Simulation summary

La₅Ni₄Cu₂In₁₁ (No. 65) by r²SCAN → V/N 22.3 Å³ per atom
monoclinic ZrO₂ by r²SCAN → bulk modulus 189 GPa [experiment: bulk modulus = 187 GPa (single crystal, average of single-crystal elastic constants from Brillouin scattering)]
HfSBr (No. 160) by r²SCAN+rVV10 → bulk modulus 43 GPa
D022 VNi3 (I4/mmm) by r²SCAN → E_f -0.22 eV atom⁻¹
La₆Rh₂Ag (No. 162) by r²SCAN → crystallographic density Dx 5.97 g/cm3, E_compound − E_competing phases 108 meV per atom, cohesive energy 4.52 eV atom⁻¹, DOS at EF 1.04 per eV per atom
LiNi₃O₄ (No. 12) by r²SCAN+U → phonon mean free path at 50% cumulative lattice thermal conductivity at 300 K (BTE, r2SCAN+U) 45.6 nm, four-phonon contribution to the total scattering rate of heat-carrying phonons at 300 K (BTE, r2SCAN+U) 8.6 %
Ti₃AlN (No. 221), wavelength: 633, thickness: 10 by PBEsol, for the best-conducting or the mean polarisation (remark: above a zero of ε1 at 0.86 eV that is too damped to count) → first plasmon energy Ep (best-conducting or mean polarisation) 17.10 eV
Lu₆WO₁₂ (No. 148) by DD-r²SCANH with spin-orbit coupling → offset of the lowest direct gap above the band gap computed with DD-r²SCANH 0.07 eV
Cs₈NaAu₆ (No. 148), gap: HSE06 by PBEsol, with independent particles → thickness giving an optical density (OD) of 3 at a wavelength of 193 nm 134 nm, real part of the film's complex refractive index at 193 nm 1.16, imaginary refractive index k of the film at 193 nm 0.82
triclinic NiV₂O₆, (110) surface by r²SCAN → surface energy γ 0.60 J/m^2
Sc₃AuO (No. 74), (211) surface by r²SCAN → surface energy γ 1.69 J/m^2
Sr₃GaWO₇ (No. 107) by r²SCAN+U → crystallographic density Dx 6.49 g/cm3, E_compound − E_competing phases 47 meV per atom